Simulation summary

carbonyl sulfide in No. 160, at 8 gigapascals by HSE06+D3 -> relative volume variation -35.54 %
UAsTe in No. 129 by GGA-PBEsol -> elastic tensor component C13 63.13 GPa, elastic tensor component C33 104.5 GPa, elastic tensor component C44 39.82 GPa, highest spin moment of any atom 2.017 μ_B, ν (Hill average) 0.298, polycrystalline longitudinal elastic wave velocity vl 3.651 km/s [measured: UAsTe (I4/mmm): ordered moment = 1.29 μB (for U, neutron diffraction)]
CrLiTe2 in No. 166 by PET-OMat-S (machine-learned potential) -> ΔHf -0.39 eV atom⁻¹
Co6RhRu in No. 25 by BEEF-vdW -> total magnetic moment per atom 1.16 μ_B/atom
C5H5NO in No. 92 by r²SCAN+D3(BJ) -> atomic volume 9.0 Å3/atom [measured: volume = 8.82 Å³/atom (295 K, diffraction)]
TaAsSe in P4/nmm by rMS-RPBEl (remark: doubtful: it includes the strain energy of another functional's geometry) -> ΔHf -0.14 eV atom⁻¹
magnesium scandium selenide in No. 82 by optPBE-vdW -> Debye temperature derived from elastic moduli 176.9 K
AlIn4CuO8 in No. 216 by GGA-PBEsol (remark: doubtful: the average over energy may be far from the value at the Fermi level itself, and can even change the other way) -> spin polarisation near the Fermi level -22.25 %
Pt2Hf in No. 139 by SOGGA -> ΔHf -1.01 eV atom⁻¹
CsPbCO3H in No. 187, at 3 gigapascals by r²SCAN -> average electron effective mass 0.17 m₀
titanium trichloride, ultrathin sheet, uniaxially strained by +4% along a shortest lattice vector by WC -> DOS within ~0.2 eV of EF 0.938 states/eV per atom, spin polarisation near the Fermi level 100 %, highest spin moment of any atom 0.790 μ_B
VMoW2Te8 in No. 156 by HSEsol -> calculated bandgap energy 0.50 eV
La2Cr2CSi2 in I4/mmm, at 4 GPa by BLYP -> calculated bandgap energy 0.00 eV
AlGa7Se8 in No. 156 by DD-RSH-CAM -> calculated bandgap energy 2.05 eV
MnPt3Fe4 in No. 12 by HISS -> total magnetic moment per atom 2.26 μ_B/atom
Ga4Co2Sc in No. 166, lattice parameters set to ScIr2Ga4 values by HSE12s -> DOS within ~0.2 eV of EF 0.462 states/eV per atom
HfTiZr2O2 in P1 by EV93 -> DOS within ~0.4 eV of EF 0.359 states/eV per atom
Mo3ReS7Se in No. 156 by LDA -> total magnetic moment per atom 0.03 μ_B/atom
GaPt2Hg2 in No. 127 by PET-OMat-S (machine-learned potential) -> frequency of the lowest Γ-point optical mode (negative values denote imaginary frequencies) 16.09 cm⁻¹
Pt2CoCr in No. 123, +3% biaxial strain parallel to (001) by GGA-PBEsol (remark: doubtful) -> cell parameter a 3.903 angstrom, c 3.581 angstrom, D_calc 15.26 g/cm³, mean distance to the closest neighbouring atom 2.648 angstrom, shortest center-to-vertex distance in the Pt coordination polyhedron 2.648 angstrom, longest Pt–neighbour distance in the first coordination sphere 2.760 angstrom [measured: unstrained Pt2CoCr (P4/mmm): a = 3.819, c = 3.746 Å (diffraction)]
InCd2NaS4 in No. 121 by PET-MAD-S 1.6+D3(BJ) (machine-learned potential) -> ΔHf -0.99 eV atom⁻¹
CuNi2Ti3 in No. 164 by MACE-MPA-0 (machine-learned potential) -> ΔHf -0.25 eV atom⁻¹
C4O2S4 in No. 14, at 1.5 gigapascals by r²SCAN+D3(BJ)-ATM -> average electron effective mass 2.86 m₀
Co3RbO6 in No. 12, +1% biaxial strain parallel to (010) by BEEF-vdW -> total magnetic moment per atom 0.20 μ_B/atom